Task: estimate the PBEsol result for 3C-SiC [F-43m] (+3% biaxial strain in the (001) plane).
Answer: strain-induced change in total energy 23.38 meV atom⁻¹ and mean in-plane stress σ$_{∥}$ (positive = tensile) 11.66 GPa

Q: What does WC give for hexagonal TaNbN$_{2}$ [P$\bar{6}$m2, hexagonal] (uniaxial strain ε = -1% along [0001]) (remark: doubtful)?
A: The N(E) within ~0.2 eV of E$_{F}$ is 0.077 states/eV per atom.

Q: What does PBE+U give for cubic Co$_{2}$Os$_{2}$O$_{7}$ [Fd$\bar{3}$m, cubic]?
A: The unit-cell parameter a is 9.997 Å.

Q: What does PBE give for tetragonal HfTaC$_{2}$ [P4/mmm, tetragonal] (P = 15 GPa)?
A: The N(E) within ~0.2 eV of E$_{F}$ is 0.261 states/eV per atom.

Q: What does PET-OMat-S (machine-learned potential) give for hexagonal-diamond Ge [P63/mmc]?
A: The polycrystalline shear modulus in the Voigt-Reuss-Hill approximation is 40.58 GPa, the Hill-averaged Young's modulus is 96.59 GPa, the E − E(Cmcm) is -70.07 meV atom⁻¹, the ν$_{H}$ is 0.190, the Vickers hardness (empirical model) is 6.127 GPa and the v$_{L}$ (polycrystal) is 4.591 km/s.
In experiments on Ge (Fd-3m), the shear modulus is 55.7 GPa (isotropic average), the Young's modulus is 131.6 GPa (isotropic aggregate from single-crystal elastic constants), the Poisson's ratio is 0.28, the microindentation hardness is 7.644 GPa and the longitudinal speed of sound is 5400 m/s (low frequency).

Q: What does PBEsol give for cubic ZrCo$_{2}$ [Fd$\bar{3}$m, cubic]?
A: The N(E) within ~0.2 eV of E$_{F}$ is 1.238 states/eV per atom.

Q: What does LDA give for orthorhombic ZnSnPAs [I2$_{1}$2$_{1}$2$_{1}$, orthorhombic]?
A: The mean atomic volume is 23 Å3/atom.

Task: estimate the SevenNet-0+D3(BJ) (machine-learned potential) result for cubic Sr$_{2}$PbZrO$_{6}$ [Fm$\bar{3}$m, cubic].
Answer: formation enthalpy -2.5 eV atom⁻¹

Q: What does LDA give for V3NbC4 [Cmmm]?
A: The N(E) within ~0.2 eV of E$_{F}$ is 0.500 states/eV per atom.

Task: estimate the PBEsol result for trigonal Ga$_{2}$NAs [P3m1, trigonal] (+1% biaxial strain parallel to (10$\bar{1}$0)).
Answer: N(E) within ~0.2 eV of E$_{F}$ 0.146 states/eV per atom, strain-induced change in total energy 1.963 meV atom⁻¹ and mean in-plane stress σ$_{∥}$ (positive = tensile) 1.845 GPa

Q: What does r2SCAN give for Sn3GePb2 [Imm2]?
A: The N(E) within ~0.2 eV of E$_{F}$ is 0.157 states/eV per atom.

Q: What does LAK give for Cd2Zn2S3Te [Pmmm]?
A: The N(E) within ~0.2 eV of E$_{F}$ is 0.103 states/eV per atom.

Task: estimate the PET-OMat-S (machine-learned potential) result for rhombohedral La$_{2}$MnFeO$_{6}$ [R$\bar{3}$, rhombohedral] (uniaxial strain ε = -1% along [0001]) (remark: not the ground state).
Answer: strain-induced change in total energy 0.764 meV atom⁻¹ and applied uniaxial stress (σ > 0 for tension) -2.002 GPa

Q: What does r2SCAN give for orthorhombic Ti$_{2}$VWSi$_{8}$ [C222, orthorhombic]?
A: The mean atomic volume is 13 Å3/atom.

Task: estimate the RPBE result for Al4TiC4 [P-3m1] (remark: doubtful: it includes the strain energy of another functional's geometry).
Answer: formation enthalpy -0.3 eV atom⁻¹

Q: What does PBE give for trigonal ScGaAl$_{2}$N$_{4}$ [P3m1, trigonal]?
A: The lowest optical phonon frequency at Γ (imaginary shown as negative) is 105.6 cm^-1, the average ε$_{∞}$ is 5.579, the n$_{∞}$ (orientational average) is 2.362 and the double refraction (n$_{e}$ − n$_{o}$) is -0.002.

Q: What does r2SCAN give for hexagonal Cr$_{3}$Mn$_{3}$Ge$_{2}$ [P$\bar{6}$m2, hexagonal] (remark: doubtful)?
A: The N(E) within ~0.2 eV of E$_{F}$ is 0.609 states/eV per atom, the spin polarization near the Fermi level is -4.34 % and the highest spin magnetic moment among all atomic sites is 2.168 Bohr magnetons.

Q: What does MACE-MPA-0 (machine-learned potential) give for cubic BiTiO$_{3}$ [Pm$\bar{3}$m, cubic]?
A: The polycrystalline shear modulus in the Voigt-Reuss-Hill approximation is 63.73 GPa, the Hill-averaged Young's modulus is 171.2 GPa, the C$_{11}$ is 280.3 GPa, the C$_{12}$ is 133.0 GPa, the C$_{44}$ is 57.86 GPa and the ν$_{H}$ is 0.343.

Q: What does PBE give for rhombohedral InAlAsSb [R3m, rhombohedral] (P = 1 GPa)?
A: The unit-cell parameter a is 4.356 Å, the lattice constant c is 21.23 Å, the mass density is 4.835 g/cc, the mean nearest-neighbor separation is 2.566 Å, the minimum distance from Al to its nearest neighbors is 2.466 Å and the longest center-to-vertex distance in the Al coordination polyhedron is 2.667 Å.

Q: What does LDA give for tetragonal Ni$_{2}$Ga$_{2}$N [P4/mmm, tetragonal]?
A: The N(E) within ~0.2 eV of E$_{F}$ is 0.552 states/eV per atom.

Q: What does LDA give for Pb4SSeTe2 [C2/m] (-1.5% uniaxial strain along [100]) (remark: doubtful: the gap is so narrow that the bands may be inverted)?
A: The direction-averaged hole mass m$_{h}$ (harmonic mean) is 0.093 m_e.

Task: estimate the PBE result for sphalerite (ZnS) (P = 6 GPa) (remark: without LO-TO splitting).
Answer: highest optical phonon frequency at Γ 298 cm^-1
In experiments on ZnS (F-43m) at ambient pressure, the highest zone-centre phonon is 277.5 cm⁻¹ (16 K, Raman scattering).

Task: estimate the PBEsol result for BaPbTi2O6 [P4mm].
Answer: direction-averaged hole mass m$_{h}$ (harmonic mean) 1.573 m_e

Task: estimate the PBE result for GeSiO4 [P2/c] (+2% biaxial strain in the (001) plane, other dimensions held).
Answer: mean in-plane stress σ$_{∥}$ (positive = tensile) 10.15 GPa